{"formula": "4H-ZnS", "sg": "P63mc", "case": "-2.4% uniaxial strain along [11-20]", "xc": "DFT (r2SCAN)", "atomic volume [Å³ per atom]": 19.4, "observed": "unstrained ZnS (4-layer polytype, P63mc): volume 19.81 Å³/atom (diffraction)"}
{"formula": "NaIrTe2", "sg": "R3m, no. 160", "xc": "DFT (PBEsol)", "atomic volume [Å³ per atom]": 25.7}